Calculated properties

According to DFT-PBE, ZrHf3Si8 [Cm, #8] has a theoretical band-gap energy of 0.00 eV.
According to HSE03, a 2D slab of TiSn2S6 (+1.5% equibiaxial in-plane strain) has a theoretical band-gap energy of 1.26 eV.
At the DFT-PBE level, HfZrSi2O8 [Pm, #6] shows a theoretical band-gap energy of 4.21 eV.
At the HSEsol level, CsLiCdF4 [P4/mmm, #123] shows a theoretical band-gap energy of 4.90 eV.
At the DFT-r2SCAN level, Rb2Ni3S4 [Fmmm, #69] shows a theoretical band-gap energy of 1.00 eV.
At the DFT-PBEsol level, TiSe [Pnma, #62] shows a theoretical band-gap energy of 0.00 eV.
In experiments on Mg0.5Zn0.5O (alloy), the band gap is 4.5 eV (film). According to HSE06@PBE, MgZnO2 [Cm, #8] has a theoretical band-gap energy of 3.71 eV.
At the DFT-PBE level, LuScSi2O7 [C2] (-1.5% uniaxial strain along [100]) shows a theoretical band-gap energy of 4.64 eV.
At the DFT-PBEsol level, a 2D slab of ScTe3 shows a theoretical band-gap energy of 0.00 eV.
In experiments on unstrained ZnGeN2 (Pna21), the band gap is 3.2 eV (powder, diffuse reflectance at room temperature). According to DFT-HSE06, ZnGeN2 [P3m1, #156] (biaxial ε∥ = +2.25%, (0001) plane) has a theoretical band-gap energy of 0.29 eV.
As measured, unstrained TiO2 (phase not stated) has a band gap of 3.2 eV. According to WC, TiO2 [P3121, #152] (ε_[0001] = -0.5%, uniaxial) has a theoretical band-gap energy of 3.43 eV.
At the WC level, a 2D slab of SnSSe (in the WSSe lattice) shows a theoretical band-gap energy of 0.00 eV.